Simulation summary

LAK predicts that klockmannite CuSe has a volume per atom of 21.2 Å3/atom. Experiment gives it a volume of 19.31 Å³/atom (diffraction). r2SCANh gives CeRu4P12 (Im-3) (remark: in its own antiferromagnetic order) a total magnetic moment per atom of 0.00 μ_B/atom. revPBE+D3 predicts that B2 TiNi has a local spin moment on Ti of 0.00 μB and a local spin moment on Ni of 0.00 μB. r2SCAN gives CdI2-type MnI$_{2}$ a volume per atom of 35.6 Å3/atom. r2SCAN+D4 gives Ba$_{2}$B$_{6}$O$_{9}$(OH)$_{4}$ (P2$_{1}$) an E$_{form}$ of -2.46 eV atom⁻¹. HSE06+D3 gives fcc Ir (Fm-3m) a length of lattice vector a of 3.787 Å. Experimentally, Ir (Fm-3m) has a = 3.84 Å (fcc, 298 K). AM05 predicts that matlockite-type BaClF has an isotropic shear modulus of 19.0 GPa, a polycrystalline elastic modulus E of 49.6 GPa, a ν$_{iso}$ of 0.306, an elastic constant C$_{11}$ of 70.9 GPa, an elastic constant C$_{12}$ of 23.4 GPa and an elastic constant C$_{13}$ of 33.8 GPa. Measurements on BaClF (P4/nmm) find a C11 of 71.9 GPa (sound velocities), a C12 of 28.2 GPa (sound velocities) and a C13 of 31.9 GPa (sound velocities). PBEsol gives Magnéli phase W$_{10}$O$_{29}$ a volume per atom of 13.8 Å3/atom. When W10O29 (P2/m) is measured, the volume is 13.67 Å³/atom (diffraction). HSE06 predicts that Pt2B (P63/mmc) has a total magnetic moment per atom of 0.00 μ_B/atom. BEEF-vdW gives zircon-type ScPO4 (I41/amd) (remark: without LO-TO splitting) a maximum zone-center phonon frequency (no LO-TO splitting) of 1029 cm-1. vdW-DF2 gives ThSi$_{2}$ (P6/mmm) a volume per atom of 22.1 Å3/atom. Experimentally, ThSi2 (P6/mmm) has a volume of 19.35 Å³/atom (diffraction). PBE+D3 predicts that BiCdO$_{2}$Cl (P2$_{1}$/m) has a volume per atom of 19.1 Å3/atom. In the lab, BiCdO2Cl (P21/m) shows a volume of 18.65 Å³/atom (293 K, diffraction). vdW-DF2 gives BaAg2SnS4 (I222) a length of lattice vector a of 7.076 Å, a lattice parameter b of 7.581 Å and a lattice parameter c of 8.397 Å. In the lab, BaAg2SnS4 (I222) shows a = 6.854, b = 7.127, c = 8.117 Å (diffraction, on the paper's own axes). DD-r2SCANH with spin-orbit coupling predicts that Ba$_{2}$InSbSe$_{5}$ (Cmc2$_{1}$) (geometry from r2SCAN plus rVV10 nonlocal correlation) has a calculated smallest valence-to-conduction band separation at the same k-point of 2.23 eV. r2SCAN0 gives Ba$_{2}$ZnWO$_{6}$ (Fm$\bar{3}$m) (r2SCAN-optimized structure) a calculated bandgap energy of 5.53 eV. PBE predicts that chalcopyrite LiGaTe$_{2}$ has an E$_{form}$ of -0.63 eV atom⁻¹. r2SCAN gives barite-type KClO$_{4}$ a volume per atom of 14.9 Å3/atom. Experimentally, it has a volume of 14.80 Å³/atom (120 K, diffraction). PBE gives Gd(NO$_{3}$)(OH)$_{2}$ (P2$_{1}$) a length of lattice vector a of 6.481 Å, a lattice parameter b of 3.760 Å, a lattice parameter c of 7.931 Å and a unit cell parameter beta of 95.53 deg. r2SCAN0 gives β-LiGaO$_{2}$ an elastic constant C$_{33}$ of 169 GPa, an elastic constant C$_{44}$ of 57.0 GPa and an elastic constant C$_{66}$ of 57.2 GPa. PBE+D3 gives 6H-Ba$_{3}$ZnSb$_{2}$O$_{9}$ (remark: of the electrons alone, at long wavelengths) a real part of the refractive index of 2.09 and a birefringence of 0.0405. r2SCAN predicts that hexagonal TaB$_{2}$ has a cohesion energy of 7.46 eV atom⁻¹. In the lab, TaB2 (P6/mmm) shows a cohesive energy of 502.9 kcal/mol (derived from formation enthalpy at 298 K). OFR2 gives L21 Mn$_{2}$VAl a volume per atom of 12.1 Å3/atom. r2SCAN0 gives Li2EuGeS4 (I-42m) a length of lattice vector a of 6.533 Å and a lattice parameter c of 7.741 Å. In the lab, it shows a = 6.545, c = 7.696 Å (tetragonal, 173 K). r2SCAN+D4 gives Ce$_{3}$Pd$_{3}$Bi$_{4}$ (I$\bar{4}$3d) a length of lattice vector a of 10.063 Å. When it is measured, a = 10.052 Å (X-ray diffraction).